tetragonal Fe$_5$Co$_2$Ni$_3$ in P4/mmm, +1.12% shear strain between [001] and [110]; DFT (PBEsol); net magnetic moment: 1.7 μB per atom
tetragonal Zn$_5$S$_4$Te in I$\bar{4}$m2; PET-OMat-S (machine-learned potential); volume: 22 Å³ per atom
Rb2Ni3S4 in Fmmm, -2.25% uniaxial strain along [010]; LAK; computed band gap: 1.2 eV
trigonal GaAl$_2$ in P$\bar{3}$m1; MACE-MPA-0 (machine-learned potential); volume: 17 Å³ per atom
rhombohedral Al$_2$AsSb in R3m, +1.6% biaxial strain in the (0001) plane, other dimensions held; DFT (PBE) (remark: doubtful: the gap is so narrow that the bands may be inverted); hole mass (harmonic mean over directions): 0.151 m_e
monoclinic ScInGa$_2$N$_4$ in Pm, +4.5% uniaxial strain along [100]; DFT (PBE); volume: 14 Å³ per atom
monoclinic rhodium silicide in P2$_1$/c, -0.5% biaxial strain in the (100) plane; DFT (PBE); lattice constant a: 4.638 Å; lattice constant b: 4.584 Å; lattice constant c: 5.608 Å; density: 8.050 g/cm³; mean distance to the nearest neighbour: 2.417 Å; shortest distance from Si to its first shell of neighbours: 2.417 Å [experimental value: RhSi (P21/c): a = 4.589, b = 4.573, c = 5.524 Å (powder, on the paper's own axes); unstrained RhSi (B20, P213): density = 8.3 g/cm³]
trigonal Cd$_2$SSe in P3m1, at 0.5 GPa; DFT (PBEsol); computed band gap: 0.7 eV